ordered Zr0.5Ti0.5O2 (P21212, no. 18) / DFT (PBE) (remark: without LO-TO splitting) / top optical phonon 760 cm-1; vs expt.: Zr0.5Ti0.5O2 (zirconium titanate, Zr/Ti disordered, Pbcn): highest zone-centre phonon 790 cm⁻¹ (powder, Raman spectroscopy)
ordered NaTa0.5Nb0.5O3 (R3, no. 146) / DFT (r2SCAN) (remark: without LO-TO splitting) / top optical phonon 934 cm-1
ScTe3, two-dimensional crystal / PET-OMat-S (machine-learned potential) (remark: without LO-TO splitting) / top optical phonon 222 cm-1
wurtzite LaN (P63mc) / DFT (r2SCAN) (remark: without LO-TO splitting) / top optical phonon 388 cm-1
Pb2RuNbO6 (P4/mmm, no. 123) / MACE-MPA-0 (machine-learned potential) (remark: without LO-TO splitting) / top optical phonon 619 cm-1
Hg2AsCl (P3m1, no. 156) / SevenNet-0 (machine-learned potential) (remark: without LO-TO splitting) / top optical phonon 176 cm-1
GaP (gallium monophosphide) (R-3m, no. 166), +1% isotropic strain within the (11-20) plane / DFT (r2SCAN) (remark: without LO-TO splitting) / top optical phonon 454 cm-1; vs expt.: unstrained GaP (F-43m): highest zone-centre phonon 364.2 cm⁻¹ (far-infrared ellipsometry)
ordered AlAs0.5Sb0.5 (R3m, no. 160), +1.5% isotropic strain within the (0001) plane / MACE-MPA-0 (machine-learned potential) (remark: without LO-TO splitting) / top optical phonon 324 cm-1
VS2 (vanadium(IV) sulfide) (P-3m1, no. 164), lattice parameters set to HfS2 values / PBE+D3(BJ) (remark: without LO-TO splitting) / top optical phonon 278 cm-1
orthorhombic barium metatitanate, +2% equibiaxial strain in (100), other strain components zero / DFT (PBEsol) (remark: without LO-TO splitting) / top optical phonon 545 cm-1; vs expt.: unstrained BaTiO3 (Amm2): highest zone-centre phonon 532 cm⁻¹ (Raman scattering)
HfSSe (P3m1), -3% uniaxial strain along [0001] / rev-vdW-DF2 (remark: without LO-TO splitting) / top optical phonon 302 cm-1
hcp yttrium, -1.2% isotropic strain within the (0001) plane / DFT (PBEsol) (remark: without LO-TO splitting) / top optical phonon 146 cm-1
AlZrCN (P4/mmm), -1.5% biaxial strain in the (001) plane / PET-OMAD-S (machine-learned potential) (remark: without LO-TO splitting) / top optical phonon 587 cm-1
monoclinic NiTi / PET-MAD-S 1.6 (machine-learned potential) (remark: without LO-TO splitting) / top optical phonon 256 cm-1
ordered Sc0.5In0.5N (R-3m, no. 166), -3.6% isotropic strain within the (0001) plane / PET-OMat-S (machine-learned potential) (remark: without LO-TO splitting) / top optical phonon 597 cm-1
ordered InP0.25Sb0.75 (P-4m2, no. 115), lattice parameters set to In4AsSb3 values / SevenNet-l3i5 (machine-learned potential) (remark: without LO-TO splitting) / top optical phonon 291 cm-1
BaSe3 (barium triselenide) (P-421m, no. 113) / DFT (r2SCAN) (remark: without LO-TO splitting) / top optical phonon 253 cm-1
Ga4TeSeS2 (P3m1) / PBE+D3(BJ) (remark: without LO-TO splitting) / top optical phonon 334 cm-1
Pt3NiSi4 (Pm, no. 6) / MACE-MPA-0 (machine-learned potential) (remark: without LO-TO splitting) / top optical phonon 406 cm-1
LiBGeO4 (I-4, no. 82), -2.4% isotropic strain within the (001) plane / SevenNet-0 (machine-learned potential) (remark: without LO-TO splitting) / top optical phonon 867 cm-1
ordered Pb2AlTa0.5Nb0.5O6 (I4/mmm, no. 139) / DFT (PBE) (remark: without LO-TO splitting) / top optical phonon 882 cm-1
Zr3Nb2O10 (C2/m, no. 12) / MACE-MPA-0 (machine-learned potential) (remark: without LO-TO splitting) / top optical phonon 588 cm-1
ordered HgSe0.4Te0.6 (I-4m2, no. 119) / PET-OMAD-S+D3(BJ) (machine-learned potential) (remark: without LO-TO splitting) / top optical phonon 162 cm-1
TiPdGe2 (Pmn21, no. 31) / PET-OMat-S (machine-learned potential) (remark: without LO-TO splitting) / top optical phonon 256 cm-1
LaIrP (I41md, no. 109) / PET-OMAD-S (machine-learned potential) (remark: without LO-TO splitting) / top optical phonon 337 cm-1
K4CdP2 (R-3m, no. 166), +1.6% axial strain along [11-20] at fixed cross-section / DFT (r2SCAN) (remark: without LO-TO splitting) / top optical phonon 343 cm-1; vs expt.: unstrained K4CdP2 (R-3m): highest zone-centre phonon 355 cm⁻¹ (powder, far-infrared absorption)
wurtzite indium monophosphide, uniaxial strain ε = +1.6% along [1-100] / SevenNet-l3i5 (machine-learned potential) (remark: without LO-TO splitting) / top optical phonon 329 cm-1; vs expt.: unstrained InP (zinc blende (B3), F-43m): highest zone-centre phonon 306.9 cm⁻¹ (confocal micro-Raman)
Zr2SiC3 (Cm) / PET-OMat-S (machine-learned potential) (remark: without LO-TO splitting) / top optical phonon 997 cm-1
NiSi2 (Fm-3m) / DFT (PBE) (remark: without LO-TO splitting) / top optical phonon 312 cm-1
HgTe (F-43m), +2.4% uniaxial strain along [001] / DFT (PBEsol) (remark: without LO-TO splitting) / top optical phonon 110 cm-1; vs expt.: HgTe (zinc blende, F-43m): highest zone-centre phonon 116 cm⁻¹ (film, 1.5 K, resonant Raman scattering)
ZrTaSiGe (Pmn21, no. 31) / PET-OMat-S (machine-learned potential) (remark: without LO-TO splitting) / top optical phonon 391 cm-1
B2NP (R3m, no. 160), -0.8% isotropic strain within the (11-20) plane / DFT (PBEsol) (remark: without LO-TO splitting) / top optical phonon 1006 cm-1